magnesium yttrium sulfide MgY2S3 (I4/mmm); GGA-PBEsol; volume per atom 19.6 A^3/atom
AsCd2GeP3Si (P1); GGA-PBEsol; volume per atom 22.2 A^3/atom
intermetallic IrPt4Pd3 (I4/mmm); r²SCAN; volume per atom 15.0 A^3/atom
HfPd3 (R-3m); r²SCAN; volume per atom 15.8 A^3/atom; vs lab value: HfPd3 (P63/mmc): volume = 15.57 Å³/atom (diffraction)
Ge2Mg2S3Te3 (Cm); r²SCAN; volume per atom 26.0 A^3/atom
magnesium cadmium telluride MgCd2Te3 (Cmc21); PET-MAD-S 1.6+D3(BJ) (machine-learned potential); volume per atom 34.0 A^3/atom
SrLuF5 (C2/c); GGA-PBEsol; volume per atom 13.1 A^3/atom
PdPt2Si2 (P4/mbm); GGA-PBEsol; volume per atom 14.2 A^3/atom
intermetallic Mg2PtSn (P63/mmc); PET-OMat-S (machine-learned potential); volume per atom 19.9 A^3/atom
magnesium manganese bromide Mg2MnBr6 (P-31m); r2SCAN+rVV10; volume per atom 26.5 A^3/atom
intermetallic Pt4Pd3 (Immm); GGA-PBEsol; volume per atom 14.8 A^3/atom
intermetallic Ag5Cu3 (R3m); PET-OMat-S (machine-learned potential); volume per atom 15.7 A^3/atom
BiSb3S2Te4 (Pm); PET-OMat-S+D3(BJ) (machine-learned potential); volume per atom 29.6 A^3/atom
HHfITe (R3m); DFT-LDA; volume per atom 21.1 A^3/atom
intermetallic BaRhPd2Ga4 (R-3m); r²SCAN; volume per atom 19.3 A^3/atom
AgAu3GeSb3 (Pm-3m); GGA-PBEsol; volume per atom 21.9 A^3/atom